{"compound": "tetragonal Ag1 Au2 Mg2 Sc2 Zn1", "space_group": "P-4m2", "system": "neutral antisite Sc on the Ag sublattice (Sc_Ag), calculated in a cell of 32 atoms", "method": "DFT-PBEsol", "electronic DOS in a window of about ±0.4 eV centered on the Fermi energy [states/eV per atom]": 0.584}
{"compound": "monoclinic Br1 Ca1 O1", "space_group": "C2/m", "system": "nanosheet, 2-layer", "method": "DFT-r2SCAN", "ionization potential (IP) [eV]": 7.81}
{"compound": "hexagonal Co2 Ga3 Ti3", "space_group": "P-62m", "system": "(10-10)-oriented surface, 17.1 Å thick film", "method": "DFT (LDA)", "E_vac − E_F [eV]": 4.16}
{"compound": "tetragonal Rh4 Sc4 Y5", "space_group": "I4/m", "system": "(101)-oriented surface, 11.8 Å thick film", "method": "DFT-r2SCAN", "E_vac − E_F [eV]": 3.06}
{"compound": "monoclinic As4 Be1 Cd1 Sn2", "space_group": "C2", "method": "DFT-PBEsol", "remark": "doubtful: the gap is so narrow that the bands may be crossed or inverted", "calculated energy gap [eV]": 0.07}
{"compound": "trigonal Cl6 Cr1 Na3", "space_group": "P-31c", "system": "Se substitutional on Cl (Se_Cl), 1 in every 24 substituted", "method": "DFT-r2SCAN", "remark": "doubtful", "lattice constant a [Å]": 6.814, "length of lattice vector c [Å]": 12.12, "d_avg (doped site to nearest atom) [Å]": 2.411, "change in average atomic volume [%]": 0.973}
{"compound": "Y2CuSe", "space_group": "P21/m", "system": "neutral Y vacancy (7-fold site), 32-atom cell, from the pure elements", "method": "PET-OMAD-S (machine-learned potential)", "ΔE_f [eV]": 2.69}
{"compound": "orthorhombic B3 C1 Mo4 Ta2", "space_group": "Amm2", "method": "DFT-PBEsol", "compression modulus [GPa]": 303}
{"compound": "orthorhombic Mo2 Se8 Ta1 Ti1", "space_group": "Pmm2", "system": "Bi substitutional on Mo (Bi_Mo) (site 2 of 2), 1 in every 8 substituted", "method": "DFT-HSE06", "electronic DOS in a window of about ±0.4 eV centered on the Fermi energy [states/eV per atom]": 0.280}
{"compound": "tetragonal Ca1 La1 Se2", "space_group": "I4_1/amd", "system": "(001)-oriented surface, 11.9 Å thick film", "method": "DFT-r2SCAN", "surface energy γ [J/m²]": 0.50}
{"compound": "orthorhombic Pt2 Rh1 Zn1", "space_group": "Cmmm", "system": "Co substitutional on Rh (Co_Rh), 1 in every 8 substituted", "method": "DFT-PBEsol", "electronic DOS in a window of about ±0.4 eV centered on the Fermi energy [states/eV per atom]": 0.770, "DOS spin polarization near E_F [%]": -5.93, "M_tot per cell [μB]": 1.32, "maximum local spin moment [μB]": 1.586}
{"compound": "tetradymite-type Bi2Se2Te", "system": "Lu substitutional on Bi (Lu_Bi), dopant: Lu, 7.14%", "method": "DFT (LDA)", "calculated largest E_g near the Fermi energy [eV]": 0.896, "calculated energy gap between occupied and unoccupied states [eV]": 0.896, "measured": "undoped Bi2Se2Te (alloy, R-3m): band gap = 0.25 eV (ARPES at 10-80 K)"}
{"compound": "trigonal C1 F2 Y2", "space_group": "P-3m1", "system": "(11-20)-oriented surface, 5.4 Å thick film", "method": "DFT-HSE06", "calculated energy gap [eV]": 1.05}
{"compound": "WZnAl2", "space_group": "I-4m2", "system": "(100) surface, 5.5 Å film", "method": "r²SCAN+D3(BJ)", "surface energy γ [J/m²]": 2.78}
{"compound": "triclinic Ag1 Ga1 P2 S1 Se5", "space_group": "P1", "method": "HSE06+D3", "D_calc [g/cm³]": 4.689, "mean nearest-neighbor separation [Å]": 2.253, "lattice constant a [Å]": 6.287, "b [Å]": 6.305, "length of lattice vector c [Å]": 7.134, "mean nearest-neighbour (NN) separation for sulfur [Å]": 2.020}
{"compound": "MgW4Ir5", "space_group": "P4/mmm", "system": "(110) surface, 7.9 Å film", "method": "DFT-HSE06", "calculated energy gap [eV]": 0.00}
{"compound": "rhombohedral Br2 Ca1 Hg1", "space_group": "R-3m", "system": "(11-20)-oriented surface, 10.4 Å thick film", "method": "DFT-PBEsol", "ionization potential (IP) [eV]": 5.05}
{"compound": "cubic Al1 Au2 Ti1", "space_group": "Fm-3m", "system": "(110)-oriented surface, 11.3 Å thick film", "method": "DFT (LDA)", "calculated energy gap [eV]": 0.00}
{"compound": "monoclinic Mo1 Nb1 W4", "space_group": "C2/m", "method": "DFT-PBEsol", "remark": "without LO-TO splitting", "highest Γ-point phonon frequency [1/cm]": 272}
{"compound": "MnPd6Al", "space_group": "P4/mmm", "system": "neutral Mn-on-Pd antisite (next to 4 Mn and 8 Pd), 32-atom cell", "method": "DFT-r2SCAN", "average outward displacement of the defect's nearest neighbors [Å]": -0.002, "maximum atomic displacement in the host lattice [Å]": 0.091}
{"compound": "tetragonal Nb5 Ta3", "space_group": "P4/mmm", "system": "neutral vacant Ta site (Va_Ta) (site 2 of 2), in the niobium-rich limit, using a cell of 32 atoms", "method": "r²SCAN+SOC", "remark": "doubtful: it includes the strain energy of another functional's geometry", "ΔE_f [eV]": 3.01}
{"compound": "hexagonal Ge2 V1", "space_group": "P6_222", "system": "(11-20)-oriented surface, 8.7 Å thick film", "method": "DFT-HSE06", "remark": "doubtful: it includes the strain energy of another functional's geometry", "surface energy γ [J/m²]": 1.34}
{"compound": "tetragonal Cr1 Na2 O4", "space_group": "I-42m", "system": "neutral vacant Cr site (Va_Cr), calculated in a cell of 28 atoms", "method": "DFT-PBEsol", "M_tot per cell [μB]": 6, "maximum local spin moment [μB]": 1.382}
{"compound": "Ga1 N1", "system": "Se substitutional on Ga (Se_Ga), 1 in every 18 substituted", "method": "DFT-PBEsol", "M_tot per cell [μB]": 1, "maximum local spin moment [μB]": 0.306}
{"compound": "monoclinic Ge7 Si3 Sn2", "space_group": "Cm", "method": "DFT-r2SCAN", "lattice constant a [Å]": 15.15, "b [Å]": 4.059, "length of lattice vector c [Å]": 9.716, "∠(a, c) of the conventional cell [deg]": 105.9}
{"compound": "monoclinic Na4 Ni1 Pt1 Se4", "space_group": "Cm", "method": "PBEsol+DMFT", "maximum PM-phase persistent d-shell moment [μB]": 0.029, "largest instantaneous d-shell magnetic moment [μB]": 0.929}
{"compound": "Ni3Fe", "space_group": "P4/nmm", "system": "(100) surface, 6.1 Å film", "method": "DFT-r2SCAN", "electronic DOS in a window of about ±0.2 eV centered on the Fermi energy [states/eV per atom]": 0.857, "DOS spin polarization near E_F [%]": -68.18, "maximum local spin moment [μB]": 3.132}
{"compound": "monoclinic H4 Li1 Na3 Se4", "space_group": "P2", "method": "DFT-PBEsol", "average high-frequency dielectric constant": 3.166, "directionally averaged long-wavelength refractive index": 1.779}
{"compound": "monoclinic Cs1 K1 S1 Sr2 Te2", "space_group": "Cm", "method": "DFT (LDA)", "remark": "doubtful: it includes the strain energy of another functional's geometry", "alloy formation enthalpy from the C2/m parent compounds Cs2Sr2STe2 and K2Sr2STe2 [meV atom⁻¹]": 2.141}
{"compound": "tetragonal Ca6 Hf1 S2 Se6", "space_group": "I4/mmm", "method": "LAK", "remark": "doubtful: it includes the strain energy of another functional's geometry", "alloy formation enthalpy from the Fm-3m parent compounds Ca6HfS8 and Ca6HfSe8 [meV atom⁻¹]": 10.31}
{"compound": "9R Li", "system": "(0001)-oriented surface, 14.9 Å thick film", "method": "r²SCAN+D4", "E_vac − E_F [eV]": 3.31, "measured": "Li (bcc, Im-3m): work function = 2.9 eV (polycrystal, field emission)"}
{"compound": "monoclinic Ge1 La2 Ni1 O6", "space_group": "C2/m", "system": "neutral antisite Ni on the La sublattice (Ni_La), calculated in a cell of 30 atoms", "method": "DFT-r2SCAN", "remark": "not the ground state", "calculated largest E_g near the Fermi energy [eV]": 0.831, "calculated energy gap between occupied and unoccupied states [eV]": 0.831}